{"compound": "yttrium scandium gallium nitride YScGaN3", "space_group": "I4mm", "method": "DFT-LDA", "enthalpy of formation [eV atom⁻¹]": -1.5}
{"compound": "TiNbC2", "space_group": "P63mc", "method": "DFT-LDA", "enthalpy of formation [eV atom⁻¹]": -0.2}
{"compound": "β-cuprous chloride", "method": "GGA-PBE", "enthalpy of formation [eV atom⁻¹]": -0.4, "expt.": "CuCl (F-43m): formation enthalpy = -137.2 kJ/mol"}
{"compound": "SnPbZrRuO6", "space_group": "Imm2", "method": "GGA-PBEsol", "enthalpy of formation [eV atom⁻¹]": -1.8}
{"compound": "tantalum(IV) telluride", "space_group": "P6_3/mmc", "method": "GGA-PBEsol", "remark": "doubtful: it includes the strain energy of another functional's geometry", "enthalpy of formation [eV atom⁻¹]": -0.3}
{"compound": "K4ZnSbAs", "space_group": "R3m", "method": "GGA-PBE", "enthalpy of formation [eV atom⁻¹]": -0.5}
{"compound": "Al3As2Sb", "space_group": "P3m1", "method": "r²SCAN", "remark": "doubtful: it includes the strain energy of another functional's geometry", "enthalpy of formation [eV atom⁻¹]": -0.5}
{"compound": "intermetallic AgInBi", "space_group": "Imm2", "method": "GGA-PBEsol", "enthalpy of formation [eV atom⁻¹]": 0.1}
{"compound": "ordered Ge1.5Si1.5N4", "space_group": "R3", "method": "PET-OMAD-S (machine-learned potential)", "enthalpy of formation [eV atom⁻¹]": -0.6}
{"compound": "nickelskutterudite (NiAs3)", "method": "GGA-PBEsol", "enthalpy of formation [eV atom⁻¹]": -0.2}
{"compound": "beta-moly disilicide", "method": "PET-OMAD-S (machine-learned potential)", "enthalpy of formation [eV atom⁻¹]": -0.6, "expt.": "MoSi2 (I4/mmm): formation enthalpy = -132 kJ/mol (298 K, Knudsen effusion)"}
{"compound": "SnSi9", "space_group": "I-4m2", "method": "revTPSS", "remark": "doubtful: it includes the strain energy of another functional's geometry", "enthalpy of formation [eV atom⁻¹]": 0.1}
{"compound": "ZrMoSiGe", "space_group": "P4/mmm", "method": "BLYP", "remark": "doubtful: it includes the strain energy of another functional's geometry", "enthalpy of formation [eV atom⁻¹]": 0.0}
{"compound": "Ga3PAs2", "space_group": "P3m1", "system": "P3m1 ordered phase, 17% dissimilar pairs", "method": "r2SCAN+D3(BJ)", "remark": "doubtful: it includes the strain energy of another functional's geometry", "enthalpy of formation [eV atom⁻¹]": -0.4}
{"compound": "Ta2Al3C4", "space_group": "P63/mmc", "method": "SevenNet-l3i5 (machine-learned potential)", "enthalpy of formation [eV atom⁻¹]": -0.3}
{"compound": "Al4N3F3", "space_group": "C2", "method": "GGA-PBEsol", "enthalpy of formation [eV atom⁻¹]": -2.0}
{"compound": "Sn2SiGeO8", "space_group": "Pmmm", "method": "GGA-PBEsol", "enthalpy of formation [eV atom⁻¹]": -1.9}
{"compound": "Zn2PCl", "space_group": "P-4m2", "method": "SevenNet-0 (machine-learned potential)", "enthalpy of formation [eV atom⁻¹]": -0.3}
{"compound": "intermetallic LaHgGa", "space_group": "P-6m2", "method": "GGA-PBEsol", "enthalpy of formation [eV atom⁻¹]": -0.6}
{"compound": "Ti5C2N3", "space_group": "R-3m", "method": "GGA-PBEsol", "enthalpy of formation [eV atom⁻¹]": -1.6}
{"compound": "LaIr3GeSi", "space_group": "P6/mmm", "method": "GGA-PBE", "enthalpy of formation [eV atom⁻¹]": -0.8}
{"compound": "Sn2CGe", "space_group": "R3m", "method": "optB88-vdW", "remark": "doubtful: it includes the strain energy of another functional's geometry", "enthalpy of formation [eV atom⁻¹]": 0.6}
{"compound": "SnSi3C2Ge2", "space_group": "Cm", "method": "GGA-PBEsol", "enthalpy of formation [eV atom⁻¹]": 0.3}
{"compound": "WVN2", "space_group": "P63/mmc", "method": "DFT-LDA", "remark": "doubtful: it includes the strain energy of another functional's geometry", "enthalpy of formation [eV atom⁻¹]": -1.4}